BaCo2As2 (I4/mmm): calculated and measured properties

### Lattice constant c
| source | value | notes |
|---|---|---|
| DFT-PBEsol | 12.77 Å | calculated |
| expt. | 12.67 Å | ThCr2Si2-type tetragonal, x-ray diffraction |
| expt. | 12.641 Å | ThCr2Si2-type body-centered tetragonal, 300 K, powder XRD |

### Band gap
| source | value | notes |
|---|---|---|
| r²SCAN+rVV10 | 0.00 eV | calculated |
| LDA (VWN) | 0.00 eV | calculated |
| DFT-PBEsol | 0.00 eV | calculated |
| PW91 | 0.00 eV | calculated |
| DFT (r2SCAN) | 0.00 eV | calculated |
| DFT-PBE | 0.00 eV | calculated |
| DFT (LDA) | 0.00 eV | calculated |
| LAK | 0.00 eV | calculated |
| WC | 0.00 eV | calculated |
| expt. | 0 eV | metallic, no gap |

### Lattice constant a
| source | value | notes |
|---|---|---|
| DFT-PBEsol | 3.821 Å | calculated |
| expt. | 3.957 Å | ThCr2Si2-type body-centred tetragonal, diffraction |
| expt. | 3.958 Å | ThCr2Si2-type tetragonal, x-ray diffraction |
| expt. | 3.954 Å | powder X-ray diffraction |